DFT results

AgCrTe2 [Cm] / DFT (PBEsol) (remark: not the ground state) / volume: 24.6 Å³/atom
AlHf7N2 [Fm-3m] / BEEF-vdW / volume: 17.8 Å³/atom
Al6Se5S [P3m1] / rev-vdW-DF2 / volume: 24.5 Å³/atom
Na2BeGeP2 [P3m1] / HSE06 hybrid DFT / volume: 19.6 Å³/atom
Ta5VCr2 [I4/mmm], +3% biaxial strain in the (110) plane / MACE-MPA-0 (machine-learned potential) / volume: 16.5 Å³/atom
Ga2ZnRh4Mg [I-4m2] / DFT (PBEsol) / volume: 13.5 Å³/atom
stannite Cu2HgSiTe4 [I-42m] / PET-MAD-S 1.6 (machine-learned potential) / volume: 28.1 Å³/atom
Co2B3 [P6_3/mmc] / r2SCAN meta-GGA / volume: 7.9 Å³/atom
Ga2Al4P5As [Cm], +3% biaxial strain in the (001) plane / DFT (PBEsol) / volume: 21.5 Å³/atom
Sn2Pt2Mg3 [R-3m] / PET-OMat-S (machine-learned potential) / volume: 19.8 Å³/atom
Cd3MgS4 [R3m] / DFT (PBEsol) / volume: 24.2 Å³/atom
TlHF2 [R-3m] / LC-ωPBE / volume: 20.5 Å³/atom
SnSc4C2Se [P-6m2] / optB86b-vdW / volume: 17.2 Å³/atom
CuMgPI [Pmm2] / DFT (PBEsol) / volume: 25.0 Å³/atom
CaF2 [P63/mmc] / DFT (PBEsol) / volume: 12.0 Å³/atom; vs observed: CaF2 (Fm-3m): volume = 13.59 Å³/atom (298 K, diffraction)
AlW5Ti6 [Immm], under uniaxial strain of +1.5% in the [100] direction / DFT (PBEsol) / volume: 15.7 Å³/atom
CuLuP2 [P4/nmm] / DFT (PBEsol) / volume: 15.5 Å³/atom
Sr2CoGe6 [C2/m] / DFT (PBE) / volume: 21.8 Å³/atom
PdSn4 [Ccce], +3% biaxial strain in the (001) plane / PET-OMAD-S (machine-learned potential) / volume: 24.2 Å³/atom; vs observed: unstrained PdSn4 (Ccce): volume = 23.55 Å³/atom (diffraction)
tetragonal calcium titanium trioxide perovskite, under uniaxial strain of -1.5% in the [110] direction / HSE06 hybrid DFT / volume: 11.0 Å³/atom; vs observed: unstrained CaTiO3 (I4/mcm): volume = 11.76 Å³/atom (298 K, diffraction)
NbTaCoSb3 [I2_12_12_1] / PET-OMat-S (machine-learned potential) / volume: 19.8 Å³/atom
Ag3Nb [Fm-3m] / SOGGA / volume: 16.6 Å³/atom
BaCsP [F-43m] / DFT-LDA / volume: 37.9 Å³/atom
InGa2AlAs4 [Pm], -0.75% uniaxial strain along [100] / PET-OMat-S (machine-learned potential) / volume: 25.1 Å³/atom
Ni3Pt2CoSi6 [P4mm] / vdW-DF2 / volume: 14.0 Å³/atom
Al2NiCe [Cmcm] / SevenNet-l3i5 (machine-learned potential) / volume: 18.6 Å³/atom
Mg3Au4Mn [I4/mmm] / SevenNet-l3i5 (machine-learned potential) / volume: 17.9 Å³/atom
NbPt3S3Se5 [P3m1] / rVV10 / volume: 21.4 Å³/atom
Al3BAs3Sb [Amm2] / LAK / volume: 22.6 Å³/atom
Zn3Cu2Ni3 [Immm] / DFT (PBEsol) / volume: 11.5 Å³/atom
CaAu4P2 [Cmmm] / PET-MAD-S 1.6 (machine-learned potential) / volume: 18.5 Å³/atom
In4GaP4Bi [R3m], ε_biax = -2% in the (0001) plane / r2SCAN meta-GGA / volume: 26.2 Å³/atom